How well do first-principles methods describe Pr2MoB2O9 (P-1)?

Volume
- experiment: 12.74 Å³/atom (291 K, diffraction)
- calculated, HSE: 13.01 Å³/atom
- calculated, r²SCAN: 12.92 Å³/atom
- calculated, r2SCAN+rVV10: 12.71 Å³/atom